Calculated properties

Calculations on rock-salt CrN (Fm$\bar{3}$m) with PBE (remark: not the ground state; doubtful; without LO-TO splitting) yield a highest phonon wavenumber at q = 0 (without LO–TO splitting) of 224 cm-1. When CrN (Fm-3m) is measured, the highest zone-centre phonon is 403 cm⁻¹ (film, 300 K, far-infrared ellipsometry).

Calculations on AlGaN$_{2}$ (P4/mmm) (under biaxial strain of +1.6% in the (001) plane, other dimensions fixed) with SCAN yield a ΔE vs. the undeformed cell of 7.872 meV atom⁻¹ and a mean in-plane stress (negative in compression) of 9.281 GPa.

With PBE, we obtain for Cd$_{2}$N$_{4}$SiSn (Pc) ([010]–[001] shear strain: +4.5%) a mean NN distance of 1.964 angstrom, a shortest Cd–neighbor distance in the first coordination shell of 2.238 angstrom and a longest Cd–neighbour distance in the first coordination sphere of 2.411 angstrom.

Calculations on AsCs$_{2}$CuF$_{6}$ (P4/mmm) with SevenNet-0 (machine-learned potential) (remark: without LO-TO splitting) yield a highest phonon wavenumber at q = 0 (without LO–TO splitting) of 378 cm-1.

With PBEsol, we obtain for CIn$_{2}$O (R$\bar{3}$m) an average volume per atom of 13 A^3/atom.

Calculations on WTi4C5 (R-3m) (+3% biaxial strain in the (10-10) plane) with GFN1-xTB (tight binding) yield a ΔE vs. the undeformed cell of 25.01 meV atom⁻¹ and a mean in-plane stress (negative in compression) of 13.31 GPa.

Calculations on C15 Laves phase TaV$_{2}$ (uniaxial strain ε = -1% along [001]) with r²SCAN yield a calculated density of 10.51 g cm⁻³, a mean NN distance of 2.643 angstrom, a shortest Ta–neighbor distance in the first coordination shell of 2.922 angstrom, a longest Ta–neighbour distance in the first coordination sphere of 3.073 angstrom and a ⟨ε$_{⊥}$⟩ of 0.412 %.

Calculations on In$_{2}$PSb (P$\bar{4}$m2) with PBE yield an average volume per atom of 31 A^3/atom.

Calculations on InN (F-43m) (-3% biaxial strain in the (001) plane, other dimensions held) with HSEsol yield a calculated E$_{g}$ of 0.7 eV. Experimentally, unstrained InN (zincblende, F-43m) has a band gap of 0.61 eV (direct).

With r²SCAN+D3(BJ), we obtain for chalcopyrite GeP$_{2}$Zn (I$\bar{4}$2d) (uniaxial strain ε = +1.5% along [001]) a calculated smallest direct gap of 1.748 eV. When unstrained GeP2Zn (I-42d) is measured, the smallest direct gap is 2.39 eV (300 K, reflectance spectra).

With MACE-MPA-0 (machine-learned potential), we obtain for LaN$_{4}$TaZn$_{2}$ (I$\bar{4}$m2) an enthalpy of formation of -0.6 eV/atom.

With PBE, we obtain for Ir$_{2}$NbO$_{8}$Ru (Cmm2) a net magnetic moment μ of 0.0 μ_B/atom.